Computed values

Crystal, Space group, System, experiment, Method, Remark, Result
IrCo, R-3m, -, -, PBEsol, -, net magnetic moment μ 0.00 μB/atom
chromium monosilicide, P213, -, "density = 5.43 g/cm³ (pycnometry), a = 4.607 Å", PBEsol, -, D_calc 5.622 g/cm3; average nearest-neighbor distance 2.291 Å; cell length a 4.557 Å; mean Cr-site bond distance (CN = 13) 2.607 Å
HfTi3O8, Pm, -2% biaxial strain in the (001) plane, -, PBEsol, -, cell length a 5.913 Å; cell parameter along the b axis 3.714 Å; lattice parameter c 9.367 Å; D_calc 3.634 g/cm3; average nearest-neighbor distance 1.846 Å; distance from hafnium to the closest atom in its first coordination shell 1.911 Å
TiSe2, P-3m1, on the lattice of HfSe2, "unstrained TiSe2 (P-3m1): C44 = 14.3 GPa; unstrained TiSe2 (trigonal, P-3m1): C33 = 39 GPa (single crystal, inelastic neutron scattering)", PBE+D3(BJ), -, elastic stiffness constant C33 10.82 GPa; elastic stiffness constant C44 8.50 GPa; ν (Hill average) 0.074
4H-metallic silver, -, -0.75% [1-100] uniaxial strain, "unstrained Ag (Fm-3m): band gap = 0 eV (a metal, no gap)", SCC-DFTB (tight binding), -, calculated bandgap 0.00 eV
GaAlAsSb, P3m1, -, -, PBE+D3, without LO-TO splitting, highest phonon wavenumber at q = 0 (without LO–TO splitting) 352 1/cm
B1 indium mononitride, -, -, InN (P63mc): Debye temperature = 660 K (298 K), LDA, -, ν (Hill average) 0.260; vL (polycrystal) 6.243 km/s; polycrystalline transverse sound velocity 3.555 km/s; Debye temperature derived from elastic moduli 511.6 K
Sr2PbTiO6, P4/mmm, -, -, PBE, -, heat of formation -2.33 eV per atom